Simulation summary

When KLi3Pa2Se6 in C2/m is calculated with r2SCAN+rVV10, the electron mass (along c) is 8.6 m_e and the electron mass (along b) is 11 m_e.

When NaCaAlF6·H2O (P21/c) is measured, the volume is 10.29 Å³/atom (diffraction). When thomsenolite (NaCaAlF₆·H₂O) is calculated with r2SCAN meta-GGA, the volume is 10.2 Å³ per atom.